At the DFT (r2SCAN) level, tetragonal BaLi2O7Ta2 (I4/mmm, tetragonal) (+1.5% axial strain along [110] at fixed cross-section) shows a mean distance to the nearest neighbour of 2.054 Å, a shortest distance from Ta to its first shell of neighbours of 1.863 Å and a longest distance from Ta to its first shell of neighbours of 2.153 Å. According to hybrid DFT (HSE06), a 2D sheet of AlN (in-plane εxx = εyy = +1.6%) has a computed band gap of 3.9 eV. At the PBE+U level, monoclinic FeO4Re (C2/m, monoclinic) shows a lattice constant a of 9.495 Å, a lattice constant b of 5.815 Å, a lattice constant c of 4.773 Å and a β of the conventional cell of 93.00 °. As measured, Al2Ba3Sn2 (Immm) has a = 4.594, b = 5.23, c = 20.634 Å (diffraction, on the paper's own axes). At the DFT (r2SCAN) level, orthorhombic Al2Ba3Sn2 (Immm, orthorhombic) (+1.6% equibiaxial strain in (001)) shows a lattice constant a of 4.685 Å, a lattice constant b of 5.364 Å, a lattice constant c of 20.52 Å, a density of 4.530 g/cm³, a mean distance to the nearest neighbour of 3.102 Å and a shortest distance from Al to its first shell of neighbours of 2.541 Å. According to DFT (PBEsol), a 2D sheet of Al3GaIn2Se6Te3 (remark: doubtful) has an electron affinity of 4.8 eV. According to DFT (PBE), monoclinic Ge2N4Si (Cc, monoclinic) has a formation energy of -0.3 eV per atom. At the rev-vdW-DF2 level, monoclinic Mo2Te8TiW (Cm, monoclinic) (+1.5% equibiaxial strain in (100)) shows a volume of 26 Å³ per atom. At the DFT (PBEsol) level, trigonal Cu2GaO4Sc (P-3m1, trigonal) (-1.5% equibiaxial strain in (0001)) shows an electron effective mass of 0.47 electron masses. At the DFT-LDA level, Sr2HfSnO6 (Fm-3m) (remark: doubtful: it includes the strain energy of another functional's geometry) shows a formation energy of -3.2 eV per atom. At the DFT (PBEsol) level, orthorhombic HfO4Zr (Pmmn, orthorhombic) shows a formation energy of -3.6 eV per atom. As measured, PdSb (P63/mmc) has a = 4.078, c = 5.591 Å (NiAs type) and a density of 9.37 g/cm³ (sudburyite, directly measured). According to DFT (PBE), sudburyite (PdSb) (P63/mmc) (started as P63/mmc) has a lattice constant a of 4.137 Å, a lattice constant c of 5.691 Å, a density of 8.983 g/cm³, a mean distance to the nearest neighbour of 2.780 Å and a shortest distance from Pd to another atom of 2.780 Å. According to PET-OMat-S (machine-learned potential), orthorhombic Cu4In3Sn (Pmm2, orthorhombic) (-2% [100] uniaxial strain) has a volume of 18 Å³ per atom. According to DFT (PBEsol), monoclinic O4SiSn (P21/c, monoclinic) (under an applied pressure of 5 GPa) has a volume of 10 Å³ per atom. According to DFT-LDA, Mo4As3P (C2) (+0.5% biaxial strain in the (100) plane) has a volume of 15 Å³ per atom. At the vdW-DF2 level, tetragonal BiIn2Sb (P4mm, tetragonal) shows a computed band gap of 0.0 eV. According to DFT (PBEsol), tetragonal Ba2HfO4 (I4/mmm, tetragonal) has a lattice constant a of 4.157 Å, a lattice constant c of 13.40 Å, a density of 7.413 g/cm³ and a mean distance to the nearest neighbour of 2.242 Å.